Computed values

crystal  space group  case  observed  theory  result
Li4OBr2  I4/mmm  +1.5% uniaxial strain along [110]  -  r2SCAN meta-GGA  lowest zone-centre optic mode frequency (negative when imaginary) 84.96 cm-1
KNaCdTe2  I-4m2  -  -  vdW-DF3-opt1  lowest zone-centre optic mode frequency (negative when imaginary) 57.71 cm-1
CaAuZn2Si  I4mm  -3.6% uniaxial strain along [100]  -  HSE06 hybrid DFT  average volume per atom 18.8 Å^3/atom
antifluorite Rb2O  -  -  volume = 25.52 Å³/atom (diffraction)  PET-MAD-S 1.6+D3(BJ) (machine-learned potential)  average volume per atom 25.1 Å^3/atom